Computed values

* MgZn2-type Os2Pu, [1-100], [11-20] shear strain component = +1.5%: DFT (PBEsol) mean nearest-neighbour distance 2.739 Å, shortest bond length from Os to its first coordination sphere 2.557 Å, first-shell Os bond distance (max.) 2.723 Å
* V4Ru8Ga3Si (Pmmm), -1% uniaxial strain along [010]: DFT (PBEsol) density of electronic states g(E) within roughly 0.4 eV on either side of the Fermi level 0.557 states/eV per atom, strain energy 1.380 meV per atom, σ_uniaxial (tensile > 0) -3.157 GPa
* Ag2MoPt4Ti (P-4m2, tetragonal): DFT-LDA density of electronic states g(E) within roughly 0.2 eV on either side of the Fermi level 1.209 states/eV per atom, spin polarisation in the vicinity of the Fermi level 19.28 %, highest spin magnetic moment among all atomic sites 1.476 Bohr magnetons
* Ba3O9Sn2Zr (P4/mmm, tetragonal), external pressure of 3 GPa: DFT (PBEsol) cell volume per atom 14.0 Å^3/atom
* delafossite CuGaO2: DFT (PBEsol) cell volume per atom 10.9 Å^3/atom [experimental value: volume 11.32 Å³/atom (diffraction)]
* Al5AuMoTi (Pmm2, orthorhombic): hybrid DFT (HSE06) theoretical band-gap energy 0.00 eV
* Mo4Ta2W3 (P-3m1, trigonal): DFT-LDA density of electronic states g(E) within roughly 0.2 eV on either side of the Fermi level 0.446 states/eV per atom
* Pd5Pt (P-62m, hexagonal): MACE-MPA-0 (machine-learned potential) lowest ω_opt(Γ) (< 0 if imaginary) 62.42 cm⁻¹
* CrIn4MgSe8 (R3m, rhombohedral): PET-OMat-S (machine-learned potential) B0 49 GPa
* Al2Cd2SeTe4 (P-3m1, trigonal): PET-OMat-S+D3(BJ) (machine-learned potential) E_form -0.34 eV/atom
* AuPd4Sc (F-43m, cubic): PET-OMat-S (machine-learned potential) longitudinal sound velocity vl (polycrystalline) 4.380 km s⁻¹, aggregate shear-wave velocity VS 2.186 km s⁻¹, elastic Debye temperature θD 284.1 K
* LaPt5As (P4/mmm): PET-OMat-S (machine-learned potential) (remark: without LO-TO splitting) highest phonon wavenumber at q = 0 (without LO–TO splitting) 206 cm⁻¹
* Al4CdIn2La (P4/mmm, tetragonal), uniaxial strain ε = +1.5% along [110]: SevenNet-0 (machine-learned potential) strain energy -0.453 meV per atom, σ_uniaxial (tensile > 0) -0.354 GPa
* AlB2BiO6 (C2, monoclinic): PBE0@PBE theoretical band-gap energy 6.35 eV
* NiPt2Zr (I4/mmm, tetragonal): PET-OMat-S (machine-learned potential) cell volume per atom 15.6 Å^3/atom
* Au4BaSn4Sr3 (C2/m, monoclinic): DFT (r2SCAN) density of electronic states g(E) within roughly 0.4 eV on either side of the Fermi level 0.552 states/eV per atom
* AgC6F5 (Cmcm, orthorhombic): G0W0+BSE ground-state direct-exciton binding energy 1.333 eV, lowest optically allowed excitonic transition energy 4.098 eV, refractive index at 589 nm including excitonic effects 1.832
* Hf6Ga2C (P4/mmm): DFT (PBEsol) second-order elastic constant C33 193.1 GPa, second-order elastic constant C44 74.60 GPa, isotropic Poisson ratio (VRH) 0.273, longitudinal sound velocity vl (polycrystalline) 4.319 km s⁻¹, aggregate shear-wave velocity VS 2.414 km s⁻¹, elastic Debye temperature θD 304.5 K
* MgPt6Ti (P4/mmm, tetragonal): PET-OMat-S (machine-learned potential) B0 206 GPa
* SmCo2P2 (I4/mmm), -0.8% uniaxial strain along [001]: r2SCAN+SOC (remark: doubtful: the cells may be in different spin or electronic states, so their differences needn't come from the stated change) density of electronic states g(E) within roughly 0.2 eV on either side of the Fermi level 0.906 states/eV per atom, highest spin magnetic moment among all atomic sites 5.131 Bohr magnetons, maximum absolute site-resolved orbital moment m_orb 0.690 Bohr magnetons
* Mo2PtSe2Te4 (P-6m2, hexagonal), under biaxial strain of -2% in the (0001) plane: hybrid DFT (HSE06) density of electronic states g(E) within roughly 0.2 eV on either side of the Fermi level 0.259 states/eV per atom
* Fe6Mn3Ni4Pt2 (P-1, triclinic): DFT (PBEsol) (remark: doubtful) net spin moment 0.65 μ_B/atom
* Al3As3Ga4N4 (Imm2, orthorhombic): DFT (PBEsol) B0 121 GPa
* C2PtU2 (I4/mmm, tetragonal): DFT (r2SCAN) (remark: doubtful) cell volume per atom 15.9 Å^3/atom